Relaxed structures from a DFT study of Pt on Zr's site in Pb2ZrTiO6 (R3m)

They can include metastable forms and reference structures, such as a clean host or a free molecule. Learned potentials proposed many of the starting structures, and made any amorphous part.

A periodic cell (O36Pb12PtTi6Zr5, charge +2, atomic moments summing to 1.8 μB), relaxed in r2SCAN with forces of up to 0.22 eV/Å left:
60
Lattice="5.7339 -6.621 -4.7477 -2.867 8.2762 -4.7477 5.7339 6.621 4.7477" pbc="T T T"
O 4.418 2.377 -7.831
Ti 2.746 1.622 -6.221
O 4.312 0.868 -5.372
O 5.756 -1.66 -5.336
O 2.926 3.317 -5.346
O 1.449 5.818 -5.343
O 4.304 5.795 -5.338
O 7.107 5.754 -5.324
Pb 5.655 3.322 -4.879
Zr 8.59 5.018 -3.956
Zr 5.705 0.024 -3.902
Zr 2.824 4.959 -3.908
O 1.431 9.141 -3.034
O 7.234 -0.95 -2.905
O 4.228 -0.876 -2.904
O 5.761 1.788 -2.872
O 1.349 4.03 -2.891
O 4.429 4.192 -2.881
O 2.844 6.757 -2.897
O 8.572 6.77 -2.887
O 4.15 9.097 -2.861
O 7.322 9.139 -2.88
O 7.11 4.127 -2.834
Pb 2.623 1.554 -2.6
Pb 5.725 -3.253 -2.475
Pb 8.548 1.844 -2.479
Pb 5.701 6.387 -2.527
Pb -0.025 6.846 -2.493
Ti 2.829 -1.721 -1.551
Ti -0.086 3.374 -1.553
Ti 8.562 -1.543 -1.469
Ti 5.719 3.282 -1.549
Ti 2.944 8.213 -1.477
O 2.91 0.079 -0.614
O 1.437 2.426 -0.563
O 7.157 2.506 -0.563
O 10.012 2.504 -0.563
O 5.755 4.98 -0.583
O 1.41 7.48 -0.624
O 2.826 9.934 -0.585
O 8.597 0.005 -0.52
O 4.263 2.526 -0.511
O 4.276 7.452 -0.513
O 7.169 7.494 -0.487
O 4.347 12.481 -0.485
Pb 5.672 -0.026 -0.103
Pb 2.746 4.893 -0.09
Pb 8.557 4.949 -0.072
Pb 5.699 9.899 -0.052
Pt 2.864 1.64 0.624
Zr 8.565 1.659 0.903
Zr 5.651 6.527 0.891
O 2.909 3.226 1.729
O 8.584 3.436 1.892
O 4.173 5.611 1.877
O 7.277 5.822 1.887
O 5.756 8.323 1.881
O 4.333 10.638 1.876
Pb 5.439 3.118 2.212
Pb 5.711 6.701 4.676

A periodic cell (O78Pb26PtTi13Zr12, charge +2, atomic moments summing to 1.8 μB), relaxed in r2SCAN:
130
Lattice="11.4679 -3.3105 4.7477 8.6009 1.6552 -9.4954 2.867 8.2762 9.4954" pbc="T T T"
O 9.969 2.411 -7.595
Ti 8.61 1.661 -6.238
O 7.145 0.845 -5.329
O 10.002 0.786 -5.292
O 12.9 0.846 -5.26
O 15.778 0.858 -5.334
O 8.621 3.304 -5.308
Pb 11.402 3.327 -4.773
Zr 17.206 0.032 -3.893
Zr 11.46 -0.01 -3.841
Zr 8.58 4.97 -3.847
O 12.999 -0.886 -2.857
O 15.72 -0.917 -2.874
O 18.706 -0.91 -2.888
O 5.723 1.754 -2.854
O 7.088 4.056 -2.85
O 10.133 4.11 -2.871
O 11.416 1.748 -2.848
O 17.169 1.752 -2.848
O 12.821 4.054 -2.849
Pb 8.533 1.629 -2.515
Pb 14.377 1.669 -2.41
Pb 11.425 6.637 -2.424
Ti 14.317 -1.64 -1.477
Ti 5.682 3.343 -1.513
Ti 11.501 3.316 -1.529
Ti 17.197 3.317 -1.493
O 14.359 0.01 -0.554
O 8.634 0.054 -0.567
O 4.3 2.473 -0.565
O 9.967 2.493 -0.559
O 18.629 2.472 -0.558
O 11.469 4.958 -0.57
O 17.209 4.981 -0.557
O 10.035 7.459 -0.552
O 2.896 0.001 -0.547
O 7.198 2.44 -0.548
O 12.875 2.463 -0.548
O 15.751 2.491 -0.546
O 12.887 7.463 -0.549
Pb 5.757 -0.004 -0.062
Pb 11.436 0.013 -0.054
Pb 8.568 4.915 -0.053
Pb 17.185 0.026 -0.041
Pb 14.349 4.958 -0.01
Pb 11.474 9.871 -0.016
Pt 8.612 1.656 0.661
Zr 2.896 1.625 0.922
Zr 14.308 1.656 0.912
Zr 11.418 6.571 0.888
Zr 17.205 6.647 0.901
O 7.281 0.8 1.712
O 10.068 0.924 1.716
O 8.669 3.267 1.723
O 5.808 -1.494 1.872
O 11.387 -1.503 1.874
O 4.508 0.838 1.874
O 12.761 0.79 1.887
O 15.85 0.778 1.916
O 2.876 3.398 1.887
O 14.343 3.423 1.888
O 20.067 3.41 1.89
O 7.25 5.634 1.875
O 9.925 5.652 1.877
O 18.711 5.733 1.882
O 13.015 5.817 1.892
O 15.701 5.763 1.896
O 11.493 8.344 1.882
Pb 14.416 -1.766 2.313
Pb 8.576 -1.559 2.31
Pb 11.25 3.176 2.291
Pb 5.735 3.298 2.316
Pb 17.193 3.394 2.328
Pb 14.18 8.109 2.289
Pb 8.582 8.47 2.287
Ti 11.549 -0.059 3.299
Ti 5.641 -0.044 3.305
Ti 14.297 4.925 3.275
Ti 8.576 5.047 3.297
Ti 20.067 4.987 3.256
O 10.009 -0.777 4.152
O 12.893 -0.849 4.232
O 11.446 1.647 4.17
O 17.211 1.645 4.194
O 5.789 1.653 4.164
O 4.303 4.119 4.174
O 7.18 4.103 4.173
O 9.997 4.088 4.159
O 15.768 4.134 4.202
O 12.886 4.151 4.206
O 18.628 4.152 4.2
O 8.597 6.601 4.228
O 14.321 6.619 4.193
O 20.067 6.64 4.161
Pb 8.563 1.669 4.673
Pb 14.337 1.659 4.748
Pb 5.678 6.644 4.74
Pb 11.495 6.631 4.708
Pb 17.194 6.568 4.732
Zr 5.729 3.307 5.625
Zr 11.444 3.3 5.619
Zr 17.217 3.293 5.648
Zr 8.599 8.284 5.631
O 9.942 2.425 6.641
O 12.968 2.427 6.631
O 15.674 2.436 6.633
O 7.247 2.454 6.647
O 17.203 5.044 6.648
O 5.727 5.074 6.626
O 11.416 5.07 6.647
O 4.377 7.442 6.649
O 7.062 7.446 6.64
O 12.824 7.363 6.635
O 10.155 7.467 6.629
Pb 11.465 0.028 7.077
Pb 8.572 4.92 7.073
Pb 14.368 4.952 7.071
Ti 14.329 1.656 8.012
Ti 5.719 6.6 8.018
Ti 11.463 6.57 7.965
O 12.898 0.827 8.934
O 14.356 3.311 8.949
O 7.166 5.798 8.939
O 10.023 5.832 8.928
O 12.891 5.786 8.929
O 15.768 5.799 8.949
O 18.642 5.805 8.93
Pb 11.455 3.3 9.476
Zr 14.306 4.987 10.392
O 12.816 4.076 11.383

A periodic cell (O78Pb26PtTi13Zr12, charge +2, atomic moments summing to 1.8 μB), relaxed in r2SCAN:
130
Lattice="11.4679 -3.3105 4.7477 8.6009 1.6552 -9.4954 2.867 8.2762 9.4954" pbc="T T T"
O 9.99 2.299 -7.575
Ti 8.66 1.674 -6.244
O 7.083 0.893 -5.303
O 12.799 0.923 -5.269
O 8.547 3.297 -5.306
O 9.917 0.727 -5.211
O 15.647 0.795 -5.204
Pb 11.64 3.531 -5.034
Zr 17.239 0.051 -3.908
Zr 8.654 4.986 -3.857
Zr 11.494 0.027 -3.832
O 15.734 -1.026 -2.851
O 12.979 -0.92 -2.865
O 18.683 -0.945 -2.883
O 7.118 3.955 -2.815
O 10.093 4.008 -2.839
O 12.866 3.96 -2.827
O 17.044 1.603 -2.65
O 5.576 1.667 -2.696
O 11.269 1.613 -2.624
Pb 8.795 1.783 -2.553
Pb 14.583 1.784 -2.525
Pb 11.624 6.794 -2.514
Ti 5.715 3.371 -1.573
Ti 11.589 3.361 -1.6
Ti 14.383 -1.623 -1.478
Ti 17.258 3.361 -1.528
O 2.866 0.015 -0.585
O 8.642 0.051 -0.6
O 11.412 4.944 -0.564
O 17.193 4.972 -0.57
O 14.335 -0.006 -0.541
O 4.193 2.575 -0.526
O 9.765 2.617 -0.493
O 15.648 2.588 -0.511
O 9.953 7.437 -0.468
O 12.817 7.534 -0.546
O 7.034 2.344 -0.361
O 12.723 2.403 -0.425
O 18.488 2.407 -0.422
Pb 11.573 0.141 -0.152
Pb 17.394 0.175 -0.241
Pb 5.802 0.03 -0.075
Pb 8.793 4.858 -0.108
Pb 14.478 4.966 -0.06
Pt 8.538 1.605 0.699
Zr 2.923 1.643 0.883
Zr 14.363 1.661 0.869
Zr 11.491 6.579 0.87
O 9.976 0.815 1.66
O 7.231 0.591 1.803
O 12.777 0.712 1.904
O 4.451 0.786 1.864
O 15.845 0.776 1.936
O 8.398 3.151 1.857
O 7.248 5.613 1.907
O 9.969 5.566 1.896
O 15.728 5.619 1.906
O 18.717 5.702 1.864
O 13.006 5.77 1.894
O 11.361 8.301 1.94
O 11.287 -1.557 1.987
O 14.178 3.349 1.968
O 19.944 3.338 1.995
O 2.736 3.258 2.082
Pb 5.99 3.333 2.17
Pb 11.612 3.306 2.237
Pb 17.406 3.446 2.238
Pb 8.766 8.485 2.223
Pb 14.551 -1.657 2.263
Pb 8.698 -1.474 2.253
Pb 14.382 8.215 2.296
Ti 5.677 -0.034 3.302
Ti 11.573 -0.04 3.287
Ti 14.369 4.951 3.265
Ti 20.118 4.995 3.261
Ti 8.642 5.075 3.278
O 11.38 1.669 4.124
O 9.906 -0.671 4.172
O 17.203 1.618 4.22
O 5.664 1.661 4.161
O 7.128 4.139 4.181
O 12.819 4.196 4.21
O 18.549 4.246 4.228
O 8.623 6.597 4.229
O 14.358 6.618 4.183
O 20.078 6.649 4.156
O 12.787 -0.837 4.346
O 9.903 4.032 4.257
O 15.655 4.034 4.289
O 4.15 4.069 4.337
Pb 8.768 1.802 4.506
Pb 14.502 1.722 4.627
Pb 17.296 6.605 4.712
Pb 5.788 6.728 4.705
Pb 11.575 6.688 4.667
Zr 5.819 3.348 5.592
Zr 11.5 3.328 5.613
Zr 17.287 3.29 5.631
Zr 8.646 8.337 5.63
O 7.225 2.346 6.626
O 9.968 2.288 6.635
O 12.952 2.332 6.608
O 15.709 2.29 6.645
O 7.099 7.322 6.644
O 12.843 7.256 6.631
O 4.354 7.378 6.606
O 10.108 7.357 6.614
O 5.632 5.01 6.705
O 17.059 4.97 6.719
O 11.329 4.981 6.75
Pb 11.684 0.125 6.986
Pb 8.753 5.111 7.009
Pb 14.543 5.06 6.997
Ti 14.395 1.705 7.981
Ti 5.776 6.619 8.011
Ti 11.508 6.614 7.981
O 14.335 3.324 8.919
O 12.816 0.892 8.982
O 7.067 5.744 9.028
O 12.768 5.737 9.038
O 18.519 5.709 9.031
O 9.944 5.904 8.96
O 15.683 5.879 8.959
Pb 11.578 3.36 9.429
Pb 2.949 8.201 9.464
Zr 8.636 4.993 10.383
Zr 14.341 5.041 10.377
O 12.862 3.958 11.382
O 8.485 6.671 11.486

A periodic cell (O36Pb12PtTi6Zr5, charge +4), relaxed in r2SCAN with forces of up to 0.13 eV/Å left:
60
Lattice="5.7339 -6.621 -4.7477 -2.867 8.2762 -4.7477 5.7339 6.621 4.7477" pbc="T T T"
O 4.504 2.189 -7.832
O 1.664 2.693 -7.579
Ti 2.773 1.626 -6.176
O 5.987 -1.704 -5.272
O 4.213 0.711 -5.313
O 3.089 3.326 -5.325
O 7.033 5.597 -5.315
O 1.333 5.677 -5.285
O 4.222 5.966 -5.308
Pb 5.689 3.3 -4.912
Pb 2.892 -1.617 -4.821
Zr 2.844 4.959 -3.858
Zr 8.588 5.025 -3.916
Zr 5.759 0.022 -3.85
O 1.51 9.427 -2.993
O 4.343 -1.069 -2.88
O 2.624 6.776 -2.866
O 8.368 6.782 -2.853
O 7.382 -0.729 -2.847
O 1.649 -0.602 -2.786
O 5.53 1.764 -2.797
O 1.465 3.842 -2.849
O 7.186 3.98 -2.784
O -1.275 4.277 -2.798
O 4.476 4.302 -2.843
O 4.25 8.951 -2.814
Pb 5.772 -3.3 -2.46
Pb 2.851 1.623 -2.507
Pb 8.615 1.735 -2.478
Pb 5.696 6.516 -2.477
Pb 0.005 6.73 -2.465
Ti -0.097 3.385 -1.55
Ti 5.817 3.356 -1.553
Ti 2.853 -1.727 -1.512
Ti 8.594 -1.555 -1.423
Ti 2.926 8.225 -1.428
O 3.277 0.123 -0.566
O 1.353 2.072 -0.594
O 1.323 7.657 -0.567
O 8.838 0.005 -0.483
O 7.03 2.363 -0.491
O 9.942 2.679 -0.499
O 4.046 2.764 -0.48
O 5.894 4.995 -0.532
O 4.164 7.28 -0.486
O 7.085 7.648 -0.458
O 3.025 9.946 -0.528
O 4.234 12.712 -0.447
Pb 5.689 0.01 -0.053
Pb 5.729 9.894 -0.056
Pb 0 0.077 -0.017
Pb 2.854 4.901 -0.033
Pt 2.848 1.652 0.654
Zr 8.572 1.684 0.93
Zr 5.719 6.559 0.956
O 2.432 3.251 1.683
O 4.289 5.439 1.894
O 5.439 8.35 1.907
O 8.331 3.441 1.963
Pb 5.614 3.199 2.236

A periodic cell (O36Pb12PtTi6Zr5, charge -4), relaxed in r2SCAN with forces of up to 0.12 eV/Å left:
60
Lattice="5.7339 -6.621 -4.7477 -2.867 8.2762 -4.7477 5.7339 6.621 4.7477" pbc="T T T"
O 3.675 2.753 -7.693
Ti 2.861 1.686 -6.242
O 4.273 0.702 -5.316
O 7.132 5.623 -5.326
O 1.398 5.7 -5.303
O 4.324 5.736 -5.262
O 2.936 3.217 -5.162
O 5.842 -1.783 -5.15
Pb 5.716 3.416 -4.9
Pb 2.823 -1.485 -4.829
Zr 5.78 0.01 -3.915
Zr 2.866 5.013 -3.864
Zr 8.627 5.018 -3.888
O 4.232 -0.893 -2.891
O 5.741 1.766 -2.901
O 1.374 4.047 -2.87
O 2.685 6.752 -2.859
O 8.716 6.772 -2.924
O 4.322 8.904 -2.898
O 7.22 4.081 -2.756
O 4.394 4.219 -2.764
Pt -0.065 9.365 -2.823
O 1.928 9.372 -2.84
O 7.221 -0.701 -2.697
Pb 5.966 -3.222 -2.564
Pb 5.753 6.89 -2.551
O 7.013 8.96 -2.625
Pb 8.464 1.613 -2.457
Pb 0.034 6.727 -2.549
Pb 2.911 1.591 -2.331
Ti 2.925 -1.746 -1.565
Ti 5.755 3.39 -1.575
Ti 8.625 -1.632 -1.53
Ti -0.041 3.346 -1.541
Ti 2.9 8.273 -1.496
O 2.813 -0.107 -0.689
O 1.398 2.437 -0.71
O 4.354 2.496 -0.656
O 7.127 2.328 -0.572
O 7.214 7.308 -0.565
O 4.385 7.41 -0.641
O 4.315 12.364 -0.589
O 8.689 -0.033 -0.511
O 10.084 2.426 -0.531
O 1.465 7.501 -0.517
O 3.021 9.878 -0.466
O 5.804 4.863 -0.448
Pb 0.388 0.221 -0.24
Pb 2.855 4.376 -0.166
Pb 5.559 0.328 -0.095
Pb 5.735 9.93 -0.038
Zr 8.655 1.639 0.844
Zr 5.674 6.584 0.844
O 8.509 3.394 1.821
O 7.242 5.752 1.837
O 5.674 8.347 1.824
O 2.634 3.562 1.889
O 4.393 10.71 1.906
O 4.264 5.687 1.96
Pb 5.735 3.333 2.252

A periodic cell (O78Pb26PtTi13Zr12, charge -4), relaxed in r2SCAN:
130
Lattice="11.4679 -3.3105 4.7477 8.6009 1.6552 -9.4954 2.867 8.2762 9.4954" pbc="T T T"
O 9.98 2.357 -7.636
Ti 8.557 1.653 -6.226
O 10.041 0.796 -5.332
O 15.773 0.848 -5.278
O 7.162 0.903 -5.253
O 8.719 3.322 -5.31
O 12.88 0.879 -5.246
Pb 11.454 3.25 -4.785
Zr 11.445 -0.037 -3.856
Zr 17.204 -0.012 -3.866
Zr 8.614 4.969 -3.854
O 15.694 -0.907 -2.86
O 11.386 1.729 -2.877
O 5.583 1.755 -2.886
O 12.908 3.936 -2.858
O 10.228 4.208 -2.893
O 13.012 -0.787 -2.816
O 18.765 -0.793 -2.816
O 17.119 1.72 -2.805
O 7.156 4.013 -2.85
Pb 11.47 6.725 -2.455
Pb 14.384 1.594 -2.425
Pb 8.583 1.664 -2.306
Ti 14.291 -1.66 -1.483
Ti 17.184 3.331 -1.472
Ti 5.69 3.397 -1.543
Ti 11.531 3.358 -1.531
O 8.566 -0.095 -0.692
O 7.054 2.46 -0.658
O 10.048 2.577 -0.669
O 4.234 2.557 -0.569
O 10.019 7.397 -0.564
O 2.929 -0.045 -0.499
O 14.462 -0.042 -0.519
O 12.821 2.315 -0.519
O 18.57 2.38 -0.513
O 15.719 2.507 -0.549
O 11.59 4.95 -0.54
O 17.25 4.929 -0.482
O 12.867 7.503 -0.548
Pb 6.123 0.259 -0.178
Pb 11.12 0.308 -0.164
Pb 17.193 0.063 -0.057
Pb 8.604 4.469 -0.083
Pb 14.38 5.063 -0.032
Zr 2.905 1.669 0.891
Zr 14.314 1.666 0.903
Zr 11.432 6.653 0.871
O 15.969 0.902 1.831
O 11.281 -1.497 1.865
O 6.791 0.965 1.854
Pt 8.797 1.096 1.924
O 10.79 1.206 1.878
O 14.23 3.416 1.884
O 20.008 3.394 1.896
O 2.716 3.456 1.867
O 8.305 3.564 1.945
O 10.025 5.648 1.911
O 15.756 5.664 1.882
O 18.687 5.702 1.891
O 13.038 5.848 1.877
O 11.404 8.369 1.923
O 7.269 6 2.031
O 13.17 0.566 2.122
O 4.263 0.804 2.051
Pb 5.962 3.151 2.214
Pb 11.467 3.5 2.24
Pb 14.325 -1.555 2.293
Pb 8.702 -1.549 2.257
Pb 17.231 3.53 2.257
Pb 8.505 8.173 2.29
Pb 14.277 8.424 2.291
Ti 8.571 4.952 3.248
Ti 5.701 -0.021 3.266
Ti 11.531 0.023 3.266
Ti 14.32 4.996 3.26
Ti 20.078 4.969 3.289
O 12.85 -1.035 4.198
O 10.067 -0.847 4.248
O 5.869 1.676 4.23
O 9.989 4.014 4.17
O 15.729 4.098 4.179
O 12.877 4.202 4.198
O 18.569 4.219 4.189
O 14.433 6.621 4.197
O 8.766 6.652 4.194
O 17.274 1.635 4.264
O 4.191 4.079 4.272
O 7.127 4.266 4.281
O 20.103 6.545 4.288
O 11.625 1.547 4.383
Pb 8.545 1.575 4.63
Pb 11.499 -3.196 4.709
Pb 14.287 1.724 4.73
Pb 5.663 6.577 4.721
Pb 11.354 6.629 4.687
Pb 17.209 6.603 4.732
Zr 5.748 3.3 5.638
Zr 11.414 3.27 5.631
Zr 17.226 3.285 5.627
Zr 8.552 8.282 5.619
O 5.578 5.057 6.64
O 11.32 5.066 6.559
O 17.101 5.101 6.58
O 7.095 7.28 6.628
O 12.822 7.3 6.608
O 10.082 7.419 6.611
O 15.693 2.451 6.667
O 13.04 2.626 6.66
O 4.368 7.48 6.673
O 10.021 2.374 6.76
O 7.258 2.551 6.753
Pb 14.338 4.808 7.037
Pb 11.435 0.004 7.066
Pb 8.548 4.963 7.069
Ti 11.465 6.54 7.936
Ti 14.357 1.622 8.024
Ti 5.731 6.665 8.023
O 12.818 0.936 8.911
O 7.098 5.659 8.944
O 12.841 5.665 8.905
O 18.593 5.67 8.88
O 9.982 5.779 8.916
O 14.417 3.305 8.974
O 15.762 5.797 8.957
Pb 11.462 3.298 9.484
Zr 14.317 5.033 10.372
Zr 8.624 5.056 10.394
O 12.86 4 11.382
O 8.608 6.744 11.451

A periodic cell (O36Pb12PtTi6Zr5, charge -4), relaxed in r2SCAN with forces of up to 0.23 eV/Å left:
60
Lattice="5.7339 -6.621 -4.7477 -2.867 8.2762 -4.7477 5.7339 6.621 4.7477" pbc="T T T"
O 1.666 2.561 -7.642
O 4.267 2.884 -6.791
Ti 2.868 1.665 -6.242
O 4.279 5.687 -5.378
O 4.161 0.65 -5.282
O 1.361 5.711 -5.281
O 7.075 5.658 -5.314
O 5.689 -1.72 -5.187
O 2.602 3.151 -4.993
Pb 0.174 3.244 -4.855
Pb 5.8 3.365 -4.88
Pb 2.927 -1.549 -4.817
Zr 8.638 4.986 -3.953
Zr 5.771 -0.007 -3.883
Zr 2.88 4.96 -3.944
Pt -0.563 8.878 -3.713
O 4.244 -0.89 -2.889
O 1.576 -0.73 -2.856
O 5.643 1.76 -2.864
O 4.445 4.231 -2.857
O 2.77 6.746 -2.921
O 8.476 6.744 -2.891
O 7.231 -0.777 -2.764
O 7.21 4.022 -2.818
O 1.339 4.184 -2.818
O 1.795 9.209 -2.828
Pb 6.185 -3.422 -2.734
O 4.449 8.942 -2.722
Pb 8.634 1.663 -2.454
Pb 0.085 6.516 -2.499
Pb 5.669 6.681 -2.441
Pb 2.956 1.598 -2.308
Ti 2.899 -1.78 -1.579
Ti -0.039 3.338 -1.55
Ti 8.583 -1.606 -1.531
Ti 5.833 3.35 -1.543
Ti 2.873 8.288 -1.485
O 3.2 -0.023 -0.682
O 1.406 2.625 -0.658
O 9.986 2.471 -0.626
O 4.366 2.656 -0.592
O 4.254 7.321 -0.562
O 1.352 7.527 -0.578
O 7.033 7.491 -0.613
O 8.598 -0.026 -0.486
O 7.145 2.396 -0.54
O 5.835 4.957 -0.515
O 2.914 9.878 -0.469
O 4.299 12.56 -0.52
Pb 2.87 4.504 -0.239
Pb 5.542 0.093 -0.059
Zr 8.63 1.648 0.884
Zr 5.709 6.592 0.88
O 8.557 3.429 1.845
O 2.873 3.56 1.839
O 5.665 8.42 1.819
O 4.378 10.813 1.898
Pb 5.228 3.123 2.002
O 4.254 5.803 2.007
Pb 5.793 6.537 4.597

A periodic cell (O78Pb26PtTi13Zr12, charge -4), relaxed in r2SCAN:
130
Lattice="11.4679 -3.3105 4.7477 8.6009 1.6552 -9.4954 2.867 8.2762 9.4954" pbc="T T T"
O 10.021 2.413 -7.555
Ti 8.605 1.655 -6.228
O 15.657 0.647 -5.267
O 9.955 0.738 -5.282
O 7.122 0.826 -5.349
O 12.767 0.862 -5.339
O 8.608 3.297 -5.298
Pb 11.637 3.236 -4.82
Zr 11.478 -0.019 -3.86
Zr 17.211 -0.029 -3.874
Zr 8.634 4.932 -3.879
O 13.045 -0.807 -2.87
O 18.772 -0.813 -2.867
O 17.095 1.729 -2.859
O 5.673 1.808 -2.887
O 11.47 1.773 -2.872
O 7.058 4.149 -2.905
O 15.73 -0.947 -2.836
O 10.127 4.176 -2.798
O 12.798 4.204 -2.788
Pb 14.425 1.609 -2.45
Pb 11.494 6.57 -2.429
Pb 8.634 1.668 -2.229
Ti 5.663 3.348 -1.559
Ti 14.328 -1.656 -1.479
Ti 11.531 3.337 -1.518
Ti 17.213 3.311 -1.518
O 8.92 -0.05 -0.688
O 7.131 2.683 -0.652
O 14.423 -0.012 -0.554
O 18.606 2.435 -0.58
O 4.216 2.548 -0.605
O 15.755 2.52 -0.572
O 10.09 2.623 -0.565
O 17.26 4.97 -0.559
O 10.035 7.375 -0.569
O 12.875 7.447 -0.59
O 2.823 -0.041 -0.511
O 12.896 2.44 -0.542
O 11.525 4.962 -0.474
Pb 8.606 4.53 -0.184
Pb 5.737 -0.087 -0.114
Pb 17.202 0.069 -0.059
Pb 0.063 0.009 -0.012
Pb 11.273 0.084 -0.019
Pb 14.314 5.01 -0.001
Zr 2.911 1.647 0.899
Zr 14.287 1.68 0.887
Zr 11.419 6.597 0.911
Zr 17.215 6.616 0.888
Pt 8.037 0.569 1.039
O 15.89 0.874 1.817
O 11.456 8.409 1.847
O 11.361 -1.574 1.862
O 4.509 0.875 1.87
O 2.764 3.433 1.858
O 14.307 3.429 1.896
O 20 3.402 1.854
O 8.623 3.57 1.884
O 15.721 5.723 1.877
O 18.739 5.779 1.897
O 13.048 5.864 1.888
O 12.98 0.636 1.982
O 10.354 0.906 1.953
Pb 10.954 3.101 2.024
O 7.222 5.831 2.002
Pb 6.178 3.183 2.078
O 9.987 5.861 2.071
Pb 8.649 -1.772 2.274
Pb 14.248 -1.594 2.316
Pb 17.208 3.318 2.305
Pb 8.591 8.247 2.324
Pb 14.331 8.191 2.309
O 7.122 1.214 2.688
Ti 5.734 -0.018 3.286
Ti 11.458 0.006 3.264
Ti 14.291 4.928 3.267
Ti 20.091 4.91 3.284
Ti 8.607 4.997 3.253
O 7.141 4.043 4.149
O 12.865 -0.963 4.207
O 9.967 -0.796 4.177
O 17.138 1.7 4.171
O 9.957 4.027 4.207
O 4.236 4.098 4.225
O 15.739 4.138 4.193
O 18.589 4.157 4.175
O 14.39 6.641 4.169
O 11.546 1.587 4.289
O 12.909 4.249 4.288
O 20.119 6.502 4.294
O 8.581 6.606 4.297
O 5.467 1.486 4.516
Pb 8.638 1.663 4.63
Pb 14.323 1.673 4.717
Pb 5.775 6.649 4.723
Pb 11.496 6.648 4.687
Pb 17.214 6.589 4.709
Zr 5.739 3.3 5.585
Zr 11.46 3.299 5.58
Zr 17.24 3.28 5.625
Zr 8.61 8.299 5.662
O 7.299 2.517 6.633
O 12.995 2.525 6.64
O 15.65 2.469 6.621
O 5.732 5.077 6.596
O 11.33 5.067 6.608
O 17.13 5.065 6.608
O 12.868 7.266 6.587
O 4.4 7.43 6.629
O 7.093 7.391 6.65
O 10.017 2.377 6.683
O 10.159 7.512 6.671
Pb 11.504 0.045 7.048
Pb 14.406 4.828 7.016
Pb 8.529 4.911 7.055
Ti 11.482 6.51 7.938
Ti 14.391 1.617 7.991
Ti 5.712 6.625 8.003
O 12.844 0.896 8.904
O 14.385 3.292 8.933
O 7.116 5.705 8.924
O 12.847 5.668 8.933
O 18.595 5.72 8.933
O 15.756 5.793 8.928
O 9.988 5.877 8.932
Pb 11.491 3.231 9.462
Zr 14.327 4.943 10.358
O 12.858 3.994 11.383
O 8.511 6.729 11.386

A periodic cell (O36Pb12PtTi6Zr5, charge -4), relaxed in r2SCAN with forces of up to 0.13 eV/Å left:
60
Lattice="5.7339 -6.621 -4.7477 -2.867 8.2762 -4.7477 5.7339 6.621 4.7477" pbc="T T T"
O 4.285 1.9 -7.636
O 1.7 2.619 -7.648
Ti 2.809 1.582 -6.277
O 5.702 -1.662 -5.309
O 2.967 3.295 -5.314
O 4.304 5.791 -5.324
O 4.187 0.729 -5.237
O 7.044 5.666 -5.236
O 1.326 5.791 -5.24
Pb 5.595 3.351 -4.958
Pb 2.964 -1.633 -4.801
Zr 5.794 -0.022 -3.879
Zr 2.835 4.996 -3.945
Zr 8.512 5.002 -3.899
O 4.244 -0.915 -2.901
O 7.283 -0.912 -2.863
O 1.385 4.092 -2.874
O 4.388 4.214 -2.851
O -1.301 4.3 -2.922
O 2.855 6.728 -2.856
Pt -0.461 10.269 -2.913
O 5.71 1.669 -2.776
O 1.88 9.232 -2.847
O 7.168 4.011 -2.734
O 8.375 6.63 -2.74
Pb 5.798 -3.407 -2.569
O 4.535 8.949 -2.627
Pb 8.774 1.494 -2.53
Pb -0.048 6.603 -2.53
Pb 5.539 6.635 -2.505
Pb 2.898 1.633 -2.385
Ti 2.846 -1.731 -1.553
Ti -0.056 3.369 -1.623
Ti 8.601 -1.616 -1.514
Ti 5.841 3.275 -1.548
Ti 2.839 8.236 -1.524
O 1.286 2.42 -0.78
O 2.915 -0.03 -0.692
O 4.276 2.527 -0.71
O 9.93 2.565 -0.655
O 1.323 7.562 -0.598
O 7.021 7.564 -0.59
O 8.579 0.004 -0.503
O 5.647 4.912 -0.466
O 4.203 7.297 -0.526
O 3.02 9.893 -0.47
O 4.24 12.565 -0.507
O 7.017 2.421 -0.374
Pb 2.985 4.519 -0.314
Pb 0.435 0.147 -0.18
Pb 5.274 0.273 -0.175
Pb 5.599 9.9 -0.175
Zr 5.707 6.587 0.836
Zr 8.634 1.596 0.853
O 5.508 8.482 1.716
O 3.396 3.739 1.767
O 7.271 5.838 1.845
O 8.529 3.415 1.859
O 4.295 6.031 2.14
Pb 5.656 3.151 2.175
